crystal; space group; system; functional; remark; result; experiment
In6WO12; R-3, no. 148; (0001) plane strained biaxially by +1.5%; GGA-PBEsol; -; "lattice constant a 9.643 Å; lattice constant c 8.823 Å; density 7.465 g/cm³; mean distance to the nearest neighbour 2.035 Å; shortest distance from W to its first shell of neighbours 1.935 Å; longest distance from W to its first shell of neighbours 1.935 Å"; unstrained In6WO12 (R-3): a = 9.494, c = 8.952 Å
Ba2SrO3; P-3m1, no. 164; -; PW91; -; volume 20.4 Å³ per atom; -
MnGaSe2I; P2/m; -; GGA-PBEsol; -; volume 25.7 Å³ per atom; -
AlBP2; P3m1, no. 156; +2% biaxial (0001) strain at constant perpendicular cell length; r²SCAN; -; electron effective mass 0.41 electron masses; -
CoNi3Si4; R3; -1% uniaxial strain along [0001]; LDA; -; volume 10.6 Å³ per atom; -
InGaAlP3; Cm; +1.5% biaxial strain in the (100) plane, other dimensions held; GFN1-xTB (tight binding); -; "energy relative to the unstrained cell 5.180 meV/atom; mean in-plane stress, positive in tension 2.333 GPa"; -
HfTa2C3; Immm, no. 71; -1.5% biaxial (001) strain at constant perpendicular cell length; r²SCAN; -; "density of states within about 0.2 eV of the Fermi level 0.259 states/eV per atom; energy relative to the unstrained cell 12.79 meV/atom; mean in-plane stress, positive in tension -12.32 GPa"; -
BaSrHf2O6; P4/mmm, no. 123; (110) plane strained biaxially by -0.8%; GGA-PBE; -; hole mass (harmonic mean over directions) 1.153 m_e; -
Sc3AuN; Pm-3m, no. 221; -; PET-OMat-S (machine-learned potential); without LO-TO splitting; highest zone-center phonon 432 cm⁻¹; -
Hf3Ge3N8; Imm2, no. 44; -; HSE06@PBE; -; calculated band gap 1.82 eV; -
CoCuSn2; Pmn21, no. 31; -; GGA-PBE; -; formation energy 0.04 eV per atom; -
CuNi3Zn4; I4/mmm, no. 139; (001) plane strained biaxially by +0.8%; r²SCAN; -; "lattice constant a 5.351 Å; lattice constant c 6.634 Å; density 8.763 g/cm³; mean distance to the nearest neighbour 2.516 Å; shortest distance from Cu to its first shell of neighbours 2.516 Å; longest distance from Cu to its first shell of neighbours 2.675 Å"; -
Si2GeN4; P21/m, no. 11; under uniaxial strain of +1% in the [010] direction; HSE06@PBE; -; calculated smallest direct gap 5.335 eV; -
NbPtSe4; P2/m, no. 10; -; PBE+D3(BJ); -; volume 21.4 Å³ per atom; -
CdIn; Cmmm, no. 65; -; GGA-PBE; -; density of states at the Fermi level 0.433 states/eV per atom; -
YGa4AlN6; Cm; -; GGA-PBE; -; calculated band gap 2.00 eV; -
SiGe; Pmma, no. 51; (100) plane strained biaxially by -3%; HSEsol; -; calculated band gap 0.37 eV; Si0.5Ge0.5 (alloy, amorphous): optical gap 1.43 eV (film, hydrogenated a-Si,Ge:H, about 50 at.% Ge, magnetron sputtered, Tauc plot)
thulium antimonide (TmSb); F-43m, no. 216; -; r2SCAN+rVV10; -; "largest spin moment on one atom 1.675 μB; energy relative to the rocksalt structure 703.1 meV/atom"; -
InGa5As6; P3m1, no. 156; under uniaxial strain of -1% in the [0001] direction; PBE+D3(BJ); -; volume 23.9 Å³ per atom; -
HfTi2VS8; P2/m, no. 10; -; GGA-PBEsol; -; "density of states within about 0.4 eV of the Fermi level 0.341 states/eV per atom; spin polarisation near the Fermi level 41.85 %; largest spin moment on one atom 0.711 μB"; -
orthorhombic zinc germanium nitride; Pna21, no. 33; (001) plane strained biaxially by -1%; MACE-MPA-0 (machine-learned potential); -; volume 11.7 Å³ per atom; unstrained ZnGeN2 (Pna21): volume 11.40 Å³/atom (diffraction)
Ba3HfTiO7; I4mm, no. 107; -; r²SCAN; -; "density 6.906 g/cm³; mean distance to the nearest neighbour 2.203 Å; lattice constant a 4.096 Å; lattice constant c 21.50 Å; mean distance from the Ba site to its first shell of neighbours 2.862 Å"; -
NbWV2O8; Cmm2, no. 35; -; GGA-PBE; -; magnetic moment 0.23 μB per atom; -
WMoO6; Pmm2, no. 25; (001) plane strained biaxially by -1.5%; SevenNet-0 (machine-learned potential); -; "energy relative to the unstrained cell 8.741 meV/atom; mean in-plane stress, positive in tension -6.265 GPa"; -